trigonal GaSrGeH (space group P3m1) / MS2 / volume: 19.1 Å3/atom
hexagonal Cu₂TaTi (space group P-6m2) / EAM (force field) / elastic stiffness c11: 99.29 GPa / elastic stiffness c12: 173.5 GPa / elastic stiffness c13: 55.21 GPa / elastic stiffness c33: 205.9 GPa / elastic stiffness c44: 31.86 GPa
Al (space group Fm-3m), -2% uniaxial strain along [001] / PBEsol (remark: doubtful) / total energy per atom referenced to zero strain: 2.870 meV/atom
cubic BiK₃ (space group Fm-3m), lattice fixed to that of K₃Sb / r2SCAN (remark: doubtful) / hole conductivity effective mass (directional harmonic mean): 0.421 mₑ
tetragonal AlRu₂Ta₃ (space group P4/mmm) / PBEsol / bulk modulus: 201 GPa
cubic ordered K₀.₇₅Li₀.₂₅Br (space group Pm-3m) / PBE+D3 / volume: 33.3 Å3/atom
tetragonal Al₂PtRh (space group P4/mmm) / PBEsol / a: 3.094 Å / c-axis length: 5.744 Å / ρ_calc: 10.63 g/cm³ / mean nearest-neighbor separation: 2.607 Å
LiH (space group Fm-3m) / PBE / calculated minimum direct band gap: 3.153 eV
tetragonal Ni₂CaAs₂ (space group I4/mmm) / PBEsol / density of electronic states g(E) within roughly 0.2 eV on either side of the Fermi level: 0.485 states/eV per atom / Voigt–Reuss–Hill shear modulus: 44.78 GPa / E_VRH: 116.8 GPa / elastic stiffness c11: 184.8 GPa / elastic stiffness c12: 38.35 GPa / elastic stiffness c13: 72.40 GPa
tetragonal Ta₂HfC₃ (space group I4/mmm) / LDA / density of electronic states g(E) within roughly 0.2 eV on either side of the Fermi level: 0.284 states/eV per atom
TaMo2B6 (space group R-3m) / PBE (remark: doubtful: the cell and its end members may not have kept one structure) / energy relative to the composition-weighted average of TaB₂ and MoB₂ in their P6/mmm forms: -12.94 meV/atom
fluorite-type LaH₂ (space group Fm-3m) / r2SCAN / electron-phonon coupling strength λ: 0.260 / electron mean free path at 300 K: 8.116 nm
tetragonal AlIn₂As₃ (space group I-4m2) / HSE06@PBE / calculated minimum direct band gap: 1.014 eV
β-Li₃N, -3% axial strain in the [1-100] direction / PET-MAD-S 1.6+D3(BJ) (machine-learned potential) / total energy per atom referenced to zero strain: 3.883 meV/atom / uniaxial normal stress (compression negative): -5.393 GPa
tetragonal Al₂RhIr (space group P4/mmm) / PET-OMAD-S (machine-learned potential) / bulk modulus: 210 GPa
rhombohedral GeC (space group R-3m) / GFN1-xTB (tight binding) / hole conductivity effective mass (directional harmonic mean): 0.245 mₑ
beta-cristobalite SiO₂ (space group I-42d) / non-SCC DFTB (tight binding) / volume: 14.1 Å3/atom [observed: SiO2 (P3121): volume = 12.58 Å³/atom (diffraction)]
trigonal ZnBeSeTe (space group P3m1) / PBEsol (remark: without LO-TO splitting) / highest optical phonon frequency at Γ: 513 cm⁻¹
wurtzite ZnSe / PBEsol / electron effective mass: 0.10 mₑ [observed: ZnSe (cubic, F-43m): electron mass = 0.16 m_e]
cubic YLa₃N (space group Pm-3m) / PBEsol / volume: 27.1 Å3/atom
MgHgS2 (space group P-4m2), -2% biaxial strain in the (001) plane / SevenNet-l3i5 (machine-learned potential) / volume: 24.7 Å3/atom
cubic Al₂CuCo (space group Fm-3m) / PBEsol / intrinsic resistivity at 300 K: 10.0 micro-ohm cm
trigonal Al₂GaPAs₂ (space group P3m1) / PBEsol+D3(BJ) / electron effective mass: 0.33 mₑ
Hf3TiN4 (space group P4/mmm) / PBEsol / heat of formation: -1.93 eV per atom